Simulation summary

crystal & symmetry & system & measured & method & remark & result \\
\hline
ZrSi2-type TiGe$_2$ & - & - & - & r²SCAN & - & density of states N(E) averaged over approximately E$_F$ ± 0.2 eV 0.278 states/eV per atom; relative energy E$_{rel}$ (reference: Fddd structure) -10.44 meV/atom \\
ScIn$_2$GaN$_4$ & P3m1 & ε$_{biax}$ = -2.4% in the (0001) plane & - & GLLB-SC & - & hole conductivity effective mass (directional harmonic mean) 0.708 m0 \\
Lu$_3$La$_3$Ga$_2$O$_{10}$ & Fmm2 & - & - & GGA-PBEsol & - & average electron effective mass 1.21 m0 \\
Fe6PtNi & P4/mmm & - & - & PET-OMat-S (machine-learned potential) & doubtful: it relaxed to a cell whose proportions differ from the given one's by over 8% & VRH shear modulus G 49.08 GPa; E$_{VRH}$ 131.4 GPa; elastic constant C$_{11}$ 187.9 GPa; elastic constant C$_{12}$ 84.93 GPa; elastic constant C$_{13}$ 129.2 GPa; elastic constant C$_{33}$ 159.5 GPa \\
LaYAl2O6 & I-42m & - & - & SCAN & - & computed E$_{gap}$ 4.2 eV \\
TiSiC$_2$ & R3m & +1.6% strain along the [11$\bar{2}$0] axis, no transverse cell relaxation & - & HSE06+D3(BJ) & - & computed direct band gap 2.229 eV \\
WRuO$_4$ & P$\bar{4}$2$_1$m & ε$_{biax}$ = +3% in the (001) plane & - & GGA-PBEsol & - & unit-cell parameter a 4.901 Å; cell length c 5.511 Å; density 8.753 g/cm³; mean nearest-neighbour distance 1.960 Å; minimum first-shell coordination distance d$_{min}$ of O 1.908 Å; longest O bond length in the first coordination shell 2.082 Å \\
Al$_2$SeS & - & sheet & - & r²SCAN & - & electron affinity χ 3.9 eV \\
CuGaI4 & P2/m & at 1.5 GPa & CuGaI4 (I-4) at ambient pressure: volume 35.91 Å³/atom (diffraction) & r2SCAN+D3(BJ) & - & average volume per atom 29 Å^3/atom \\
TaMnRuAl & F$\bar{4}$3m & - & - & RPBE & - & net spin moment 0.2 μB/atom \\
Al$_3$AsSb$_2$ & Imm2 & - & - & PET-OMAD-S (machine-learned potential) & - & K$_0$ 56 GPa \\
ScInN$_2$ & P4/nmm & - & - & GGA-PBEsol & - & hole conductivity effective mass (directional harmonic mean) 0.495 m0 \\
Sr2ZrTiO6 & P4/mbm & - & - & LAK & doubtful & hole conductivity effective mass (directional harmonic mean) 1.795 m0 \\
rock salt SrS & Fm$\bar{3}$m & - & smallest direct gap 4.83 eV (NaCl structure, 2 K, at X) & HSE03 & - & computed direct band gap 3.697 eV \\
Na$_2$CaSnO$_4$ & C2/m & ε$_{biax}$ = +1.6% in the (010) plane & - & PET-OMAD-S (machine-learned potential) & - & energy relative to the unstrained structure 3.261 meV/atom; mean in-plane stress (negative in compression) 2.508 GPa \\
fluorite-type PtGa2 & Fm-3m & - & - & GGA-PBEsol & - & density of states N(E) averaged over approximately E$_F$ ± 0.2 eV 0.378 states/eV per atom; mean carrier speed at the Fermi energy 10.62 10⁵ m/s; melting temperature 1082 K \\
Pt$_3$Ni$_3$GeSi$_2$ & I$\bar{4}$m2 & - & - & r²SCAN & - & density of states N(E) averaged over approximately E$_F$ ± 0.2 eV 0.297 states/eV per atom \\
Ba2TiPbO6 & Fm-3m & - & - & LAK & - & average electron effective mass 0.35 m0 \\
In$_5$Al$_2$P$_4$As$_3$ & R3m & - & - & GFN1-xTB (tight binding) & without LO-TO splitting & highest-frequency Γ mode without LO–TO splitting 363 1/cm \\
HfZrSnSe$_6$ & - & sheet & - & GGA-PBEsol & - & ionization potential 5.7 eV \\
ScTaO4 & P-4m2 & at 3 GPa & - & LDA & - & average volume per atom 10 Å^3/atom \\
InAlP$_2$ & P3m1 & - & Al0.5In0.5P (alloy, F-43m): smallest direct gap 2.69 eV (film, 5 K) & HSE06@PBE & - & computed E$_{gap}$ 2.0 eV \\
AuZn$_2$ & I4/mmm & +2.25% axial strain in the [110] direction & - & PET-MAD-S 1.6 (machine-learned potential) & without LO-TO splitting & highest-frequency Γ mode without LO–TO splitting 172 1/cm \\
B3NP2 & Imm2 & - & - & GGA-PBE & - & average electron effective mass 0.38 m0 \\
EuSrVO4 & I4mm & -2% uniaxial strain along [100] & - & PET-OMat-S (machine-learned potential) & - & average volume per atom 13 Å^3/atom \\
In$_4$GaAs$_2$Bi$_3$ & I$\bar{4}$m2 & - & - & SevenNet-0 (machine-learned potential) & - & lowest q = 0 optical phonon frequency ν$_{opt}$ (minus sign if imaginary) 27.27 1/cm \\
InAl$_2$As$_3$ & P3m1 & - & - & GGA-PBE & - & VRH shear modulus G 34.11 GPa; E$_{VRH}$ 86.10 GPa; elastic constant C$_{11}$ 111.6 GPa; elastic constant C$_{12}$ 37.53 GPa; elastic constant C$_{13}$ 30.88 GPa \\
Na3LiCl3I & R3m & -1% biaxial strain in the (0001) plane & - & LDA & - & average volume per atom 22 Å^3/atom \\
L12 LuAl$_3$ & - & ε$_{biax}$ = +1% in the (001) plane & - & WC & - & density of states N(E) averaged over approximately E$_F$ ± 0.2 eV 0.342 states/eV per atom \\
CdZnTe$_2$ & P3m1 & - & - & GGA-PBE & - & average volume per atom 33 Å^3/atom \\
Mg$_2$CdZnO$_4$ & P4/mmm & - & - & GGA-PBE & - & heat of formation -1.8 eV atom⁻¹ \\
Sn$_9$Si$_7$ & Cmm2 & ε$_{biax}$ = +0.8% in the (001) plane & - & LDA & - & density of states N(E) averaged over approximately E$_F$ ± 0.4 eV 0.089 states/eV per atom \\